DFT results

Crystal, Symmetry, Case, Theory, Mean atomic volume [Å³/atom], measured
ZnCdAl, P4mm, -, PET-OMat-S (machine-learned potential), 19.2, -
BaPd2P2, "P4/mmm, no. 123", at 0.5 GPa, LDA, 19.2, -
NaLiNb2O6, "R3, no. 146", +3.6% biaxial strain parallel to (0001), PET-MAD-S 1.6 (machine-learned potential), 12.0, -
CuIn4, "C2/m, no. 12", at 1.5 GPa, PBE, 23.3, -
Ge2Sc2Te5, "P-3m1, no. 164", -, r2SCAN+rVV10, 28.5, -
Cu4In3Sn, "Pmm2, no. 25", -1% strain applied along the [100] axis, PBE, 18.3, -
SrNiPt, Imma, -, SevenNet-0 (machine-learned potential), 18.8, -
PtNiGeSi, "Pmn21, no. 31", -, LDA, 13.9, -
PbTiBr6, "P312, no. 149", -, rev-vdW-DF2, 32.8, -
La2Co3Cu3, Pmmm, -1.2% biaxial strain in the (001) plane, LDA, 14.4, -
InSbSe2Te, "R3m, no. 160", -, PBE+D3(BJ), 27.4, -
PbSnSTe, "Pmm2, no. 25", -1.5% biaxial strain parallel to (001), r2SCAN, 30.8, -
CoCu2Ni, "Cmmm, no. 65", -, EAM (force field), 11.4, -
Hf2MoTi2N5, Imm2, -, r2SCAN, 10.5, -
IrNi3Ge2Si2, "Pm, no. 6", +2% biaxial strain parallel to (001), PBE, 13.9, -
Sc3GaC, "Pm-3m, no. 221", -, rev-vdW-DF2, 17.7, -
RuRh, "C2, no. 5", at 8 GPa, AM05, 12.9, -
InS, "Fm-3m, no. 225", -, PBE, 22.9, InS (Pnnm): volume 23.29 Å³/atom (diffraction)
Ru3IrO8, "Cmmm, no. 65", +2% biaxial strain parallel to (010), PBE, 11.1, -
Mn4Sn2CN, "P-3m1, no. 164", -, PET-OMat-S (machine-learned potential), 12.6, -
Sc2CO, "R-3m, no. 166", -, PBEsol, 11.7, -
Co3GaN, Pm-3m, -, PBEsol, 10.1, -
LaAu, "Cmcm, no. 63", at 2 GPa, PBEsol, 25.9, -
BaAl2ZrO6, "R32, no. 155", at 4 GPa, PBE, 10.9, -